vacancy-ordered double perovskite Cs2TeI6 | EV93 | average high-frequency dielectric constant 4.690 | polarization-averaged long-wavelength refractive index 2.166 | extraordinary minus ordinary refractive index 0.000
Mg2HfZr3In6 intermetallic [I4mm, tetragonal] | r²SCAN | ρ 7.482 g/cm^3 | average nearest-neighbor distance 3.130 Å | unit-cell parameter a 4.455 Å | cell parameter along the c axis 26.61 Å | average distance from Hf to its 12 nearest neighbors 3.135 Å | average distance from Zr to its 12 nearest neighbors 3.140 Å
Cu2Al2SeSTe2 [C2], -1.5% uniaxial strain along [010] | GGA-PBEsol | lowest q = 0 optical phonon frequency ν_opt (minus sign if imaginary) 57.71 cm⁻¹
PtGeSi [P4/nmm, tetragonal] | SevenNet-0 (machine-learned potential) | formation enthalpy -0.4 eV/atom
1T-VTe2 [P-3m1], -4.5% biaxial strain in the (0001) plane | HSE06+D3(BJ) (remark: without LO-TO splitting) | highest-frequency Γ mode without LO–TO splitting 278 cm⁻¹
TiTa3 [Cmcm] | r²SCAN (remark: doubtful) | electron-phonon mass enhancement parameter λ 1.801 | electronic MFP λe (T = 300 K) 1.238 nm
Mg3HgZn4Te8 (magnesium mercury zinc telluride) [P3m1, trigonal] | r²SCAN | electron band mass 0.12 m_0
Al2B3P5 [Imm2, orthorhombic] | GGA-PBEsol | atomic volume 15 Å³/atom
Al2PAsO8 [Cmmm, orthorhombic] | r2SCAN+D3(BJ) | formation enthalpy -2.4 eV/atom
In3AlP4 [Pmm2] | HSE | theoretical band gap 1.9 eV [experimental value: In3AlP4 (alloy, P63mc): band gap 2.05 eV (nanostructure, 300 K, cathodoluminescence)]
Cd3Mg2SSe4 [R3m] | GGA-PBEsol (remark: doubtful) | total (electronic + ionic) dielectric constant 9
BaCaSnBi [Pmmm] | r²SCAN | unit-cell parameter a 4.741 Å | length of lattice vector b 5.340 Å | cell parameter along the c axis 5.370 Å | ρ 6.169 g/cm^3 | average nearest-neighbor distance 3.571 Å
MgAl2Se4 [I-4] | PET-OMat-S (machine-learned potential) | bulk elastic modulus 33 GPa
CIN [R3m, rhombohedral], at 1 GPa | rVV10 | theoretical minimum direct band gap 4.036 eV
SrS2 (strontium sulfide) [Immm, orthorhombic] | RPA@r2SCAN | formation enthalpy -1.7 eV/atom
MgTl2SiS4 [I-42m, tetragonal] | PET-OMAD-S (machine-learned potential) | atomic volume 23 Å³/atom